Computed values

DFT-HSE06 predicts that K2SnH6 (space group Fm-3m) has a cell volume per atom of 15.8 Å3/atom.
DFT-r2SCAN predicts that PbSi4C (space group Imm2) (-1.2% axial strain in the [010] direction) has a cell volume per atom of 19.1 Å3/atom.
GFN1-xTB (tight binding) gives spinel Si3N4 (+1.5% axial strain in the [111] direction) an E_strained − E_unstrained of 3.005 meV per atom and an axial stress under uniaxial loading (tensile positive) of 7.082 GPa.
r2SCAN+rVV10 predicts that HfCo2Cu (space group P4/mmm) has a net spin moment of 0.22 Bohr magnetons per atom.
DD-RSH-CAM predicts that Cu2ZnI4 (space group P-42m) has a calculated band gap of 3.80 eV. As measured, Cu2ZnI4 (I-42m) has a band gap of 3.1 eV (film, optical absorption).
DFT-r2SCAN gives Be2CdZnSe2S2 (space group C2) a mean bond length between the Be site and its 4 nearest neighbours of 2.222 angstrom.
optB88-vdW gives Hf2RuAu (space group Fm-3m) a K0 of 170 GPa.
DD-PBE0 gives K2YBiSeS3 (space group Pm) a calculated band gap of 2.99 eV.
HISS predicts that Ca3Cd2Cu2As4 (space group P-3m1) (biaxial ε∥ = -1.5%, (11-20) plane) has a calculated minimum direct band gap of 1.367 eV, an E_strained − E_unstrained of 3.964 meV per atom and an average in-plane stress (tensile positive) of -1.994 GPa.
DFT (LDA) predicts that ZrMn2O6 (space group P-31m) (remark: not the ground state) has a net spin moment of 0.67 Bohr magnetons per atom.
optPBE-vdW gives ZrScRh10 (space group C2/m) a cell volume per atom of 15.1 Å3/atom.
LAK gives HfTiNbGa (space group Cmm2) a DOS near EF (about ±0.4 eV) of 0.980 states/eV per atom.
DFT-PBEsol gives BaO2 (space group Cmcm) (-1.2% uniaxial strain along [010]) a cell volume per atom of 19.8 Å3/atom. Measurements on unstrained BaO2 (I4/mmm) find a volume of 16.33 Å³/atom (diffraction).
DFT-HSE06 predicts that ordered Si0.25Ge0.75 (space group R3m) (biaxial ε∥ = +3%, (0001) plane) has a cell volume per atom of 23.3 Å3/atom.
DFT-PBEsol predicts that ScAgS2 (space group P3m1) has a minimum optical phonon frequency ω_min at the Γ point (imaginary modes negative) of 60.81 1/cm, an average high-frequency dielectric constant of 8.895 and a zero-frequency electronic refractive index (directional average) of 2.982.
DFT-PBEsol gives ordered Al0.5Ga0.5P (space group P-4m2) (m/n superlattice, m = 4, n = 4) an orientation-averaged phonon thermal conductivity at room temperature of 40.18 W m-1 K-1, a κ_lat ⊥ c at room temperature of 46.84 W m-1 K-1 and an average lattice thermal conductivity of the isotopically pure crystal at room temperature of 41.44 W m-1 K-1.
r2SCAN+D4 gives Al3NP2 (space group P63mc) (at 7.5 GPa) a cell volume per atom of 15.7 Å3/atom.
HSEsol predicts that NbHfTaC3 (space group Imm2) has a DOS near EF (about ±0.2 eV) of 0.237 states/eV per atom.
PET-OMat-S (machine-learned potential) predicts that BaIr2Ni (space group R3m) has a ΔEf of -0.13 eV per atom.
DFT-r2SCAN gives L12 Pt3In a DOS near EF (about ±0.2 eV) of 0.732 states/eV per atom and an average electron speed at the Fermi level of 4.147 10⁵ m/s.
DFT-r2SCAN predicts that LaBiO2Se (space group P21/m) (-1.5% uniaxial strain along [001]) has a lattice constant a of 6.859 angstrom, a b of 4.128 angstrom, a length of lattice vector c of 7.761 angstrom, a D_calc of 7.217 g/cm^3, an average distance from each atom to its closest neighbor of 2.463 angstrom and a shortest La nearest-neighbour distance of 2.384 angstrom.
evGW@r2SCAN gives BaTiF6 (space group R-3m) (+1.2% axial strain in the [11-20] direction) a calculated band gap of 10.80 eV.
DFT-r2SCAN predicts that CdHgZn2Se4 (space group P3m1) has a minimum optical phonon frequency ω_min at the Γ point (imaginary modes negative) of 20.43 1/cm.
DFT-PBEsol predicts that Mg2NbAg3 (space group P4/mmm) has a DOS near EF (about ±0.2 eV) of 0.487 states/eV per atom, an unscreened plasma energy averaged over polarisation directions of 6.047 eV, an intraband plasma frequency ωp (E ∥ ab) of 6.743 eV, a Drude plasma energy ħω_p along the c axis of 4.333 eV, a ρ × λ (directional average) of 10.46 10⁻¹⁶ Ω m² and a basal-plane ρλ of 8.622 10⁻¹⁶ Ω m².